WC run on Ge2ZrTiO6 in I4mm finished: hole mass (harmonic mean over directions) = 0.606 m_e
PBEsol+D3 run on Sb4S3Se3 in Pmc21 finished: calculated band gap = 0.79 eV [experiment: Sb4S3Se3 (alloy, Pnma): band gap = 1.33 eV (nanostructure, optical absorption)]
MACE-MPA-0 (machine-learned potential) run on L21 Ni₂ZnGe finished: bulk modulus = 145 GPa
PBEsol run on InGaAl₄N₆ in No. 8 finished: volume = 11.4 Å³ per atom